DFT results

## NaSr₃BiO₆ (R3̄c, No. 167)
r2SCAN meta-GGA results
V/N: 15.3 Å³/atom

## Nb2BN (Cmcm)
r2SCAN, fully quasi-harmonic results
mean linear thermal expansion coefficient at room temperature within the full quasi-harmonic approximation (r2SCAN): 6.1 ×10⁻⁶ K⁻¹

## Ag₂PbBr₄ (I4/mmm, No. 139)
r2SCAN meta-GGA results
high-frequency dielectric constant: 5.27
min. optical phonon freq.: 23 cm^-1
highest phonon frequency at Γ with the non-analytical term correction: 153 cm^-1
frequency of Ag vibrating in phase with its periodic images: 50 cm^-1

## UV2O8 (C2/m)
r2SCAN+rVV10 results
calculated energy gap: 1.56 eV

## Th3P4-type Nd₃Te₄
r2SCAN meta-GGA results
V/N: 31.2 Å³/atom
experiment: volume 29.95 Å³/atom (diffraction)

## Cs₂YAcS₄ (P2/m, No. 10)
DFT (PBEsol) results
high-frequency dielectric constant: 4.94
lowest zone-centre optical mode frequency: 44 cm^-1
highest phonon frequency at Γ with the non-analytical term correction: 279 cm^-1

## BaMo₂P₂ (I4/mmm, No. 139)
DFT (PBEsol) results
enthalpy of formation: -0.70 eV per atom

## TlGe3TeI5 (P3m1)
optB86b-vdW results
V/N: 34.9 Å³/atom

## Ra2SrF6 (P-62m)
HSE06, of the electrons alone, at long wavelengths results
birefringence δ: 0.002
n: 1.550

## Ga₅Cr₃O₁₂ (I2₁3, No. 199)
r2SCAN+U results
electron DOS mass: 0.40 m₀
minimum CB to CB+1 separation ΔE_min around the CBM: 0.40 eV
smallest principal value of the conduction-band effective mass tensor: 0.71 m₀
effective electron mass m_n* in the direction of largest mass: 0.71 m₀
vertical energy gap from the conduction band edge to the next band up: 0.53 eV
hole DOS mass: 13.58 m₀

## Li9Zn2P2F7 (Imm2)
r2SCAN meta-GGA results
enthalpy of formation: -2.36 eV per atom

## BaNb₄O₅F (P4/mmm, No. 123)
DFT (PBEsol) results
crystal density: 7.03 g/cm3
total density of states (TDOS) at E_F: 0.21 per eV per atom

## NaZn₂Cl₅ (P2₁, No. 4)
r2SCAN+rVV10 results
net spin moment: 0.00 Bohr magnetons per atom

## GaSe (C2/m, No. 12)
r2SCAN+rVV10 results
static dielectric constant: 9.6
experiment: GaSe (phase not stated): static permittivity 10.6 (in the basal plane)

## SrMgSi (P4/nmm, No. 129)
rev-vdW-DF2 results
V/N: 25.5 Å³/atom

## Ca₄In₂N (Cmmm, No. 65)
r2SCAN+rVV10 results
enthalpy of formation: -0.82 eV per atom

## Li₂Sn₂O₅ (C2/m, No. 12)
r2SCAN meta-GGA results
V/N: 11.4 Å³/atom

## RbAuO (I4/mmm, No. 139)
the Wannier-Mott model (on r2SCAN's masses and permittivity) results
Wannier exciton Bohr radius a_X: 4.6 Å
exciton binding energy in the hydrogenic Wannier model: 0.437 eV

## NaLi3H4 (Cmmm)
r2SCANh results
V/N: 9.5 Å³/atom

## HfGe (Cmcm, No. 63)
DFT (PBEsol) results
enthalpy of formation: -0.71 eV per atom

## GaAsO₄ (I4̄2m, No. 121)
r2SCAN meta-GGA results
V/N: 12.5 Å³/atom
experiment: GaAsO4 (P3121): volume 13.63 Å³/atom (293 K, diffraction)

## NiZnAl₂ (P4/mmm, No. 123)
r2SCAN meta-GGA results
V/N: 13.5 Å³/atom

## GeTe (Pnma)
r2SCAN+rVV10 results
electron DOS mass: 0.79 m₀
smallest principal value of the conduction-band effective mass tensor: 0.09 m₀
effective electron mass m_n* in the direction of largest mass: 1.98 m₀
vertical energy gap from the conduction band edge to the next band up: 1.99 eV
hole DOS mass: 0.52 m₀
hole effective mass in the lightest direction: 0.17 m₀
experiment: GeTe (R3m): hole mass 0.3 m_e (2e+20 carriers per cm³, density-of-states)

## AgIO₃ (Pbca, No. 61)
r2SCAN+D4 results
enthalpy of formation: -0.35 eV per atom
experiment: AgIO3 (Pca21): formation enthalpy -171 kJ/mol (at 298 K, from a thermochemical table)